Calculated properties

formula, space group, case, theory, remark, result, observed
CoO3V, Pnma, element: Co, PBEsol+U+V (U and V by linear response), -, highest PBEsol+U+V on-site magnetic moment 2.50 Bohr magnetons, -
Br3CrCs, C2/c, -, r²SCAN+rVV10, -, total magnetic moment per atom 0.00 μB/atom, -
wolframite InTaO4, P2/c, -, r²SCANh, -, mean atomic volume 12.0 Å³ per atom, volume = 11.98 Å³/atom (diffraction)
Ni(ClO2)(SeO4), P-1, -, r²SCAN+U, -, E_form -0.58 eV/atom, -
ClInLa2Se4, Pbam, "gap: HSE06, wavelength: 589, thickness: 500", "r²SCAN+rVV10 with independent particles and HSE06's gap, where absorption reaches 1 per μm", "by direct transitions alone, 0.25 eV above the indirect gap", absorption onset (α = 1 μm⁻¹) 1.83 eV, -
MgSiF6, P-31c, -, r2SCAN, -, mean atomic volume 10.6 Å³ per atom, -
Al4CePt4, Cmme, -, r2SCAN, -, E_form -1.13 eV/atom, -
B2CsF7, C2, -, "a learned potential, on a structure that the potential relaxed and DFT didn't", -, "volume after relaxation with a machine-learning interatomic potential instead of DFT 17.70 Å³ per atom; MLIP formation energy (MLIP-relaxed structure, no DFT relaxation) -3.172 eV/atom; MLP-predicted formation energy with respect to competing phases for a structure relaxed by the MLP only, without DFT 14 meV/atom", -
Sc2CuHg, Fm-3m, -, PBEsol, -, E_form -0.37 eV/atom, -
antiperovskite Mg3NSb, -, -, r²SCAN+rVV10, -, G 70 GPa; Young's modulus 166 GPa, -
Gd2MgMnO6, P21/c, -, PBE, -, mean atomic volume 11.4 Å³ per atom, -
Na2O3Te, P63, -, r2SCAN, -, E_form -1.57 eV/atom, Na2O3Te (P21/c): formation enthalpy = -1003 kJ/mol